DFT results

K₂YTlI₆ (R3) / PET-OMAD-S (machine-learned potential) / lowest zone-center optical phonon frequency (negative if imaginary): 26.11 cm-1
NaPS3 (Immm) / vdW-DF3-opt2 / E_f: -0.62 eV per atom
TiN (titanium mononitride), (001)-plane biaxial strain: +1.5% / r2SCAN meta-GGA / density of states within about 0.2 eV of the Fermi energy: 0.420 states/eV per atom / Fermi-surface average of vF: 7.079 10⁵ m/s / Drude plasma energy ħω_p averaged over directions: 7.689 eV / ab-plane unscreened plasma frequency: 7.617 eV / Drude plasma energy ħω_p along the c axis: 7.832 eV / ρ0λ averaged over transport directions: 6.126 10⁻¹⁶ Ω m² [measured: unstrained TiN (Fm-3m): plasma energy 7 eV]
B-tantalum(V) oxide / r²SCAN+D3(BJ)-ATM / E_f: -3.10 eV per atom [measured: Ta2O5 (phase not stated): formation enthalpy -2099.6 kJ/mol]
Hf2CrN (P-3m1) / GGA-PBEsol / E_f: -0.69 eV per atom
YZn₅Sb (P4/mmm) / optB88-vdW / density of states within about 0.2 eV of the Fermi energy: 0.471 states/eV per atom
Ba2SrY (Cmmm) / r2SCAN meta-GGA / average volume per atom: 50.6 Å³/atom
Ag2VPO6 (C2/m) / MACE-MPA-0 (machine-learned potential) / average volume per atom: 13.3 Å³/atom [measured: volume 12.33 Å³/atom (diffraction)]
Pb₂TiSiO₆ (P4/mmm) / PBEsol+U / computed Eg^dir: 1.281 eV
LiCaScF₆ (P-6) / r2SCAN meta-GGA / computed VBM–CBM gap: 6.92 eV
MgHgZn₂Te₄ (P3m1) / AM05 / hole effective mass (harmonic mean over directions): 0.161 m_0
Cu₃Zn₂Al (Cmmm), in the unit cell of Au₃Zn₂Al / GGA-PBEsol / density of states within about 0.2 eV of the Fermi energy: 0.246 states/eV per atom
LaPtAsO₆ (P312) / DFT-LDA / computed Eg^dir: 2.670 eV
MgCd₄SeTe₄ (Imm2) / DFT-LDA / electron band mass: 0.06 m_0
NaSrTeI (R3m) / SCAN (remark: doubtful: it includes the strain energy of another functional's geometry) / E_f: -1.70 eV per atom
TaNb3Au2 (Amm2) / r2SCAN meta-GGA (remark: without LO-TO splitting) / maximum zone-center phonon frequency (no LO-TO splitting): 248 cm-1
LiAlSnPbO₆ (R3) / AM05 / polycrystalline shear modulus in the Voigt-Reuss-Hill approximation: 70.39 GPa / Young's modulus (Voigt–Reuss–Hill average): 172.3 GPa / second-order elastic constant C11: 238.6 GPa / second-order elastic constant C12: 84.83 GPa / second-order elastic constant C13: 42.91 GPa / second-order elastic constant C33: 153.8 GPa
AlP (aluminium phosphide) (P4₂/mnm), biaxially strained by +3% in the (100) plane, cell otherwise fixed / SG4 / εs: 10.8 [measured: unstrained AlP (F-43m): static permittivity 9.8 (compilation)]
SiWO₅ (Amm2) / optB86b-vdW (remark: doubtful: it includes the strain energy of another functional's geometry) / E_f: -2.21 eV per atom
Tl₄As₃Bi (P-43m) / GGA-PBEsol / average volume per atom: 32.7 Å³/atom
BeCd₂S₂Se (Imm2) / r²SCAN+D3(BJ) / hole effective mass (harmonic mean over directions): 0.397 m_0
SrRhZn (P4/nmm) / GGA-PBEsol / density of states within about 0.2 eV of the Fermi energy: 0.510 states/eV per atom / polycrystalline shear modulus in the Voigt-Reuss-Hill approximation: 22.17 GPa / Young's modulus (Voigt–Reuss–Hill average): 57.91 GPa / second-order elastic constant C11: 88.97 GPa / second-order elastic constant C12: 17.23 GPa / second-order elastic constant C13: 44.51 GPa
LiNaNb₂O₆ (Pmm2) / r2SCAN meta-GGA / lowest zone-center optical phonon frequency (negative if imaginary): 81.97 cm-1 / average electronic part of the relative permittivity: 4.474 / directionally averaged long-wavelength refractive index: 2.115
CsRbLi₄P₂ (Pmm2) / PET-MAD-S 1.6+D3(BJ) (machine-learned potential) / E_f: -0.67 eV per atom